tetragonal CPb<sub>3</sub> [P-4m2] was studied in PET-OMat-S (machine-learned potential), where its volume equals 28.6 Å³ per atom.
monoclinic ScIn<sub>3</sub>O<sub>6</sub> [Cm] was studied in MACE-MPA-0 (machine-learned potential), where its volume equals 13.4 Å³ per atom.
Within PBEsol, orthorhombic WSbO<sub>5</sub> [Pnma] is found to have a volume of 16.7 Å³ per atom.
defect chalcopyrite CdGa<sub>2</sub>Te<sub>4</sub> (-1.5% uniaxial strain parallel to [001]) was studied in PBEsol, where its volume equals 31.2 Å³ per atom. In experiments on unstrained CdGa2Te4 (I-4), the volume is 31.32 Å³/atom (diffraction).